DFT results

Within PBEsol, the (001) surface of rock-salt CaS (Fm-3m) (14.1 Å film) is found to have an electron affinity of 2.6 eV.
Within PBEsol, the (010) surface of Sc2TiSiO7 (Cm) (13.0 Å film) is found to have an electron affinity of 2.5 eV.
Within r²SCAN+D3(BJ), an isolated sheet of 24H-cadmium iodide (1-layer slab) is found to have an electron affinity of 3.7 eV.
Within LDA, an isolated sheet of gallium(II) sulfide (GaS) is found to have an electron affinity of 4.2 eV.
the wurtzite SiGe(112̄0) surface (5.9-Å-thick slab passivated with hydrogen) was studied in r²SCAN, where its electron affinity equals 2.8 eV.
the PbSiC₂(112̄0) surface (R3m) (6.8 Å thick) was studied in HSE06@PBE (remark: doubtful: the step to a band edge, which was taken from another method's bands, may not hold here), where its electron affinity equals 3.6 eV.
Within PBE0@PBE, an isolated sheet of orthorhombic germanium monosulfide (Pnma) (layer count 2) is found to have an electron affinity of 2.8 eV. In experiments on GeS (Pnma), the electron affinity is 4.11 eV (photoemission ionisation energy minus band gap).
Within LAK, the YLuN₂(110) surface (P4/mmm) (4.7 Å thick) is found to have an electron affinity of 2.0 eV.